PBE+D3(BJ) gives Mo₂W₂S₇Se in P3m1, no. 156 (+2% biaxial strain in (0001), no Poisson relaxation) (remark: doubtful: the gap is so narrow that the bands may be inverted) an electron effective mass of 0.61 electron masses.
PBEsol gives Ge₃C₅ in Cm, no. 8 (at 6 GPa) a computed band gap of 0.0 eV.
HSE06@PBE predicts that ZnK₃H₅ in I4/mcm, no. 140 (+1.5% biaxial strain in (001), no Poisson relaxation) has a computed band gap of 4.8 eV.
PET-OMat-S (machine-learned potential) predicts that Sc3V3N8 in P-6 (remark: without LO-TO splitting) has a highest zone-center phonon of 940 cm⁻¹.
r2SCAN gives scheelite strontium tungstate in I4₁/a, no. 88 a lowest optical phonon at the zone centre (negative if imaginary) of 75.02 cm⁻¹.
r2SCAN gives Hg₂La in P6/mmm, no. 191 (-3% biaxial strain parallel to (0001)) a density of states within about 0.2 eV of the Fermi level of 0.727 states/eV per atom, a mean Fermi velocity of 4.489 10⁵ m/s, an energy relative to the unstrained cell of 18.48 meV/atom and a mean in-plane stress, positive in tension of -3.684 GPa.
PET-MAD-S 1.6 (machine-learned potential) gives B2 cesium chloride an energy relative to the rocksalt structure of -10.36 meV/atom.
PBEsol predicts that CoAgCu in Imm2 (at 3 GPa) has a longest distance from Ag to its first shell of neighbours of 2.641 Å and a change in volume of -1.841 %.
PET-OMat-S (machine-learned potential) predicts that Pt₃Co₃Fe₂ in P4̄m2, no. 115 has a formation energy of -0.1 eV per atom.
PW91 predicts that V₂Ti₂WC₅ in R3m, no. 160 (remark: doubtful: it includes the strain energy of another functional's geometry) has a formation energy of -0.6 eV per atom.
optB86b-vdW gives HfTaSe4 in C2/m (remark: doubtful: it includes the strain energy of another functional's geometry) a formation energy of -1.0 eV per atom.
WC predicts that Ni₃Fe₁₃ in P4/mmm, no. 123 has a magnetic moment of 2.2 μB per atom.
PBEsol predicts that Tl₂CaSi₂ in P4mm, no. 99 (-1% biaxial strain parallel to (110)) has an energy relative to the unstrained cell of 1.273 meV/atom and a mean in-plane stress, positive in tension of -0.721 GPa.
WC predicts that Fe2PdZn in P4/mmm (remark: not the ground state) has a computed band gap of 0.0 eV.
PBEsol gives FeCrO₃ in R3c, no. 161 (+2% biaxial strain parallel to (0001)) a magnetic moment of 0.0 μB per atom.
LDA gives SnZrSe4 in I-4 (+2% biaxial strain in the (001) plane) a computed band gap of 0.9 eV.
PET-OMat-S (machine-learned potential) predicts that Ni₂CoMn in Pmm2, no. 25 (-1.5% biaxial strain parallel to (001)) has a volume of 11 Å³ per atom.
PBE+D3(BJ) predicts that Ga₂TeSe in P6̄m2, no. 187 (at 2 GPa) has a lowest optical phonon at the zone centre (negative if imaginary) of 30.71 cm⁻¹.
non-SCC DFTB (tight binding) gives beta-silicon nitride in P6₃/m, no. 176 (-2.4% biaxial strain parallel to (101̄0)) an energy relative to the unstrained cell of 19.04 meV/atom and a mean in-plane stress, positive in tension of -12.30 GPa.
r2SCAN predicts that CuAu-I-type NiMn (at 9 GPa) (remark: doubtful: the run may have ended in a false, metastable or unconverged electronic or spin state) has a density of states within about 0.4 eV of the Fermi level of 0.594 states/eV per atom and a largest spin moment on one atom of 3.578 μB.
MACE-MPA-0 (machine-learned potential) gives SiZrCrN₃ in P3m1, no. 156 an elastic constant C44 of 114.0 GPa, a highest zone-centre vibration of the computed cell of 626.1 cm⁻¹, a Poisson's ratio (Hill average) of 0.311, a longitudinal speed of sound in a polycrystal of 6.993 km/s, a transverse speed of sound in a polycrystal of 3.662 km/s and an elastic Debye temperature of 574.4 K.
Experiment gives unstrained Al11Mn4 (P-1) a volume of 14.45 Å³/atom (diffraction). PET-OMat-S (machine-learned potential) gives low-temperature Al₁₁Mn₄ (+3.6% biaxial strain parallel to (100)) a volume of 15 Å³ per atom.
PET-OMat-S (machine-learned potential) gives Ti₂RuBiO₆ in R3, no. 146 a shear modulus (Hill average) of 49.52 GPa, a Young's modulus (Hill average) of 134.7 GPa, an elastic constant C11 of 236.5 GPa, an elastic constant C12 of 154.7 GPa, an elastic constant C13 of 123.2 GPa and an elastic constant C33 of 192.9 GPa.
In experiments on unstrained ZnSe (wurtzite, P63mc), the band gap is 2.8 eV (300 K, direct). WC gives zinc(II) selenide (ZnSe) in P6₃mc, no. 186 (lattice fixed to that of ZnS) a computed smallest direct gap of 1.675 eV.